Within r2SCAN, orthorhombic ScEuF₅ [Immm] is found to have a calculated band gap of 0.6 eV. tetragonal bismuth oxytelluride [I4/mmm] was studied in HSE06, where its calculated band gap equals 0.3 eV. Within HSE06, KTlCO3 [C2/c] is found to have a calculated band gap of 4.5 eV. tetragonal Co₂YB₂C [I4/mmm] was studied in r2SCAN, where its calculated band gap equals 0.0 eV. Within r2SCAN, rhombohedral PdSr₄O₆ [R-3c] is found to have a calculated band gap of 2.0 eV. tetragonal HfSiS [P4/nmm] was studied in HSE06, where its calculated band gap equals 0.0 eV. In the lab, HfSiS (P4/nmm) shows a band gap of 0 eV (PbFCl-type tetragonal, metallic, no gap). tetragonal ordered Cs₀.₅Li₀.₅H [P4/mmm] was studied in HSE06, where its calculated band gap equals 1.5 eV. Within HSE06, rhombohedral AlGaO₃ [R3c] is found to have a calculated band gap of 5.9 eV. Measurements on AlGaO3 (alloy, R-3c) find a band gap of 6.45 eV (film, XPS energy-loss onset). orthorhombic IrLiB [Fddd] was studied in PBE, where its calculated band gap equals 0.0 eV. Within GW (G0W0 from r²SCAN), monoclinic tetrasodium silicate [C2/c] (start: r²SCAN) is found to have a calculated band gap of 6.5 eV. Within HSE06, RbGaO2 [R-3m] is found to have a calculated band gap of 4.7 eV. Mg3AlP3 [P21/c] was studied in HSE06, where its calculated band gap equals 2.4 eV. PbHfF8 [I-4m2] was studied in r²SCAN+rVV10, where its calculated band gap equals 3.1 eV. Within DD-r²SCANH, triclinic LiSi₁₁BO₂₄ [P1] is found to have a calculated band gap of 10.7 eV. cubic arsenious oxide [I-43d] was studied in r2SCAN, where its calculated band gap equals 3.8 eV. Experiment gives As2O3 (phase not stated) a band gap of 4.0 eV (approximate value). Within PBEsol, ilmenite sodium metabismuthate [R-3] is found to have a calculated band gap of 1.3 eV. Experimentally, NaBiO3 (R-3) has a band gap of 2.53 eV. cubic ordered Na₀.₂₅Li₀.₇₅I [Pm-3m] was studied in HSE06, where its calculated band gap equals 5.0 eV. Zn2In2S5 [R3m] was studied in HSE06, where its calculated band gap equals 0.9 eV. In the lab, Zn2In2S5 (R3m) shows a band gap of 2.7 eV (IIIa, 300 K, direct, E perpendicular to c, absorption). orthorhombic molybdenum hemicarbide was studied in r2SCAN, where its calculated band gap equals 0.0 eV. Experimentally, it has a band gap of 0 eV (a metal, no gap). orthorhombic perovskite scandium orthoaluminate was studied in GW (G0W0 from r²SCAN), where its calculated band gap equals 7.7 eV. tetragonal BeHgGeS₄ [I-4] was studied in r2SCAN, where its calculated band gap equals 2.0 eV. Within r2SCAN, orthorhombic IrRuP [Pnma] is found to have a calculated band gap of 0.0 eV. trigonal AgLuTe₂ [P3m1] was studied in HSE06, where its calculated band gap equals 1.8 eV. Within HSE06, monoclinic Cd₄SiTe₆ [Cc] is found to have a calculated band gap of 1.1 eV. Within HSE06, In2ZrBr6 [P4/mnc] is found to have a calculated band gap of 2.9 eV. Cd2OBr2 [P-3m1] was studied in r²SCAN+rVV10, where its calculated band gap equals 0.9 eV. LuIrGe2 [Immm] was studied in r2SCAN, where its calculated band gap equals 0.0 eV. Within an optimally tuned hybrid, monoclinic BeK₂O₂ [P2₁/c] is found to have a calculated band gap of 6.3 eV. Within HSE06, orthorhombic zinc titanium nitride [Pmc2₁] is found to have a calculated band gap of 3.5 eV. tetragonal CaBaSbH [P4/nmm] was studied in HSE06, where its calculated band gap equals 1.0 eV. monoclinic SnSi₂O₆ [C2/c] was studied in HSE06, where its calculated band gap equals 5.3 eV. Within r2SCAN, tetragonal Al₂GaAgOs₂ [P4mm] is found to have a calculated band gap of 0.0 eV.